double perovskite Ba₂InO₆Ta / SevenNet-l3i5 (machine-learned potential) / volume 14.8 Å3/atom
Mg₃O₄Zn in No. 139, +1.2% (001) biaxial strain / GGA-PBEsol / volume 9.6 Å3/atom
GeLiSc in No. 186 / GGA-PBEsol / volume 16.6 Å3/atom
rock salt SeSn / GGA-PBE / volume 27.7 Å3/atom; vs observed: volume 27.27 Å³/atom (diffraction)
AlIn in No. 227 / r²SCAN / volume 21.7 Å3/atom
D019 MoRh3 in P63/mmc / GGA-PBEsol / volume 13.8 Å3/atom; vs observed: volume 14.02 Å³/atom (diffraction)
low quartz (O₂Si), -2.4% (0001) biaxial strain / non-SCC DFTB (tight binding) / volume 11.7 Å3/atom; vs observed: unstrained O2Si (P3221): volume 12.58 Å³/atom (298 K, diffraction)
3R-CaSi₂ in No. 166 / GGA-PBE / volume 22.6 Å3/atom; vs observed: CaSi2 (P-3m1): volume 22.25 Å³/atom (diffraction)
AlN₂Sc in No. 115 / MACE-MPA-0 (machine-learned potential) / volume 12.5 Å3/atom
CsCl-type LiPb / DFT-LDA / volume 20.8 Å3/atom; vs observed: volume 21.84 Å³/atom (diffraction)
rock-salt TiC in Fm-3m, +1.6% biaxial strain in the (001) plane / GGA-PBEsol / volume 10.1 Å3/atom; vs observed: unstrained TiC (Fm-3m): volume 10.13 Å³/atom (diffraction)
alpha-NiS, pressure: 10 GPa / DFT-LDA / volume 11.9 Å3/atom; vs observed: NiS (P63/mmc) at ambient pressure: volume 13.71 Å³/atom (300 K, diffraction)